{"formula": "Cu3TeS3Br", "sg": "R3m", "xc": "r²SCAN", "heat of formation [eV atom⁻¹]": -0.23}
{"formula": "hollandite titanium dioxide", "sg": "I4/m", "xc": "r²SCAN", "heat of formation [eV atom⁻¹]": -3.26, "expt.": "TiO2 (P42/mnm): formation enthalpy = -943.9 kJ/mol (298 K, CODATA review of thermochemical data)"}
{"formula": "Cs2SeBr6", "sg": "P-3m1", "xc": "r2SCAN+rVV10", "heat of formation [eV atom⁻¹]": -1.07}
{"formula": "TiBeC", "sg": "P4/nmm", "xc": "r²SCAN", "heat of formation [eV atom⁻¹]": -0.44}